DFT results

crystal, space group, theory, shear modulus [GPa], modulus of elasticity in tension [GPa], observed
NiO4Te, "P21/c, #14", r²SCAN+U, 93, 235, -
samarium sesquioxide (Sm2O3), "C2/m, #12", r²SCAN, 60, 158, "shear modulus = 54.8 GPa (polycrystal, room-temperature moduli extrapolated linearly to zero porosity), Young's modulus = 150 GPa (polycrystal, fit of published measurements to zero porosity and 0 degC)"
Au2InTi, "Fm-3m, #225", r²SCAN, 28, 79, -
Se4Zr5, "I4/m, #87", r²SCAN, 35, 92, -
La2CrO6, C2/c, r²SCAN, 37, 100, -
NaTl, Fd-3m, r²SCAN, 9, 25, -
Co2Ni15Sc2, "R-3m, #166", r²SCAN, 89, 229, -
Co5Ga, "C2/m, #12", r²SCAN, 77, 202, -
spinel CdSc2Se4, -, r²SCAN, 22, 59, -
HfNZr3, "Pmn21, #31", r²SCAN, 64, 165, -
ordered Ga0.5Al0.5N, "Pmc21, #26", r²SCAN, 122, 306, -
WAlSi, P3212, r²SCAN, 139, 341, -